{"formula": "(100) PdPt4 surface", "sg": "#12", "case": "t_film = 8.0 Å", "xc": "PW91", "work function [eV]": 5.42}
{"formula": "GeSi2C2Sn", "sg": "Imm2", "case": "(100) surface, 7.8 Å film", "xc": "DFT (PBEsol)", "work function [eV]": 4.61}
{"formula": "(010) HfSi4Ti surface", "sg": "#38", "case": "t_film = 3.6 Å", "xc": "DFT (PBE)", "work function [eV]": 4.52}
{"formula": "(10-10) NiAs-type iron selenide surface", "case": "t_film = 9.9 Å", "xc": "DFT (PBE)", "work function [eV]": 5.04, "experiment": "FeSe (P4/nmm): work function = 5.05 eV (on the (001) face, by laser photoemission, on a cleaved crystal)"}
{"formula": "(001) iron monoboride surface", "sg": "#63", "case": "t_film = 7.4 Å", "xc": "DFT (PBE)", "work function [eV]": 4.79, "experiment": "FeB (Pnma): work function = 3.6 eV"}
{"formula": "GeSb2Se4", "sg": "#160", "case": "free-standing 2D crystal, 1-layer", "xc": "DFT-LDA", "remark": "doubtful", "work function [eV]": 5.09}
{"formula": "Sb2Se2Te", "case": "neutral Sb-site vacancy (next to 6 Se) in a sheet, 35-atom simulation cell, biaxially strained in-plane by -1.5%", "xc": "r2SCAN meta-GGA", "remark": "doubtful", "work function [eV]": 5.68}
{"formula": "(100) AlMoW surface", "sg": "#107", "case": "t_film = 4.8 Å", "xc": "r2SCAN meta-GGA", "work function [eV]": 3.92}
{"formula": "TaNbAsP", "sg": "Imm2", "case": "(100) surface, 6.7 Å film", "xc": "DFT (PBEsol)", "work function [eV]": 4.81}
{"formula": "(001) FeB-type titanium monosilicide surface", "case": "t_film = 7.5 Å", "xc": "PBE+D2", "work function [eV]": 4.07}
{"formula": "(0001) hcp indium surface", "case": "t_film = 15.8 Å", "xc": "DFT-LDA", "work function [eV]": 4.13, "experiment": "In (tetragonal, I4/mmm): work function = 4.12 eV"}
{"formula": "(110) B1 zirconium nitride surface", "case": "t_film = 11.4 Å", "xc": "DFT (PBE)", "work function [eV]": 2.83, "experiment": "ZrN (Fm-3m): work function = 3.9 eV"}
{"formula": "(100) Cu3Mn2 surface", "sg": "#12", "case": "t_film = 11.0 Å", "xc": "DFT (PBE)", "work function [eV]": 3.73}
{"formula": "(010) MnP-type nickel germanide surface", "case": "t_film = 6.9 Å", "xc": "DFT (PBEsol)", "work function [eV]": 4.69}
{"formula": "tin selenide", "case": "(110) thin film, ca. 11 Å thick, outermost selenium exchanged for tellurium", "xc": "r2SCAN meta-GGA", "remark": "doubtful: the k-mesh, or the interpolation on it, may be too coarse", "work function [eV]": 4.32}
{"formula": "BrClFeI2Mg", "case": "free-standing 2D crystal", "xc": "DFT (PBE)", "remark": "doubtful: the run may have ended in a false, metastable or unconverged electronic or spin state", "work function [eV]": 4.96}
{"formula": "BrC2IY2", "sg": "#8", "case": "free-standing 2D crystal, 2-layer", "xc": "r2SCAN meta-GGA", "remark": "doubtful", "work function [eV]": 4.35}
{"formula": "(11-20) MoN2Nb surface", "sg": "#187", "case": "t_film = 4.4 Å", "xc": "PW91", "work function [eV]": 3.75}
{"formula": "(001) BPd3 surface", "sg": "#62", "case": "t_film = 12.1 Å", "xc": "DFT (PBE)", "work function [eV]": 4.82}
{"formula": "lithium aluminide", "case": "(110) thin film, thickness ≈ 11 Å", "xc": "DFT-LDA", "work function [eV]": 4.18}
{"formula": "BrCY", "case": "N substitutional on C in a sheet, 12.5% N doping", "xc": "DFT (PBE)", "remark": "doubtful", "work function [eV]": 4.53}